PBE gives Cu3Au-type Pt3Zn an average volume per atom of 15.2 A^3/atom. Experiment gives it a volume of 14.75 Å³/atom (diffraction).
PBE predicts that AuLi7O4 in R-3m (at 8 GPa) has an average volume per atom of 11.4 A^3/atom.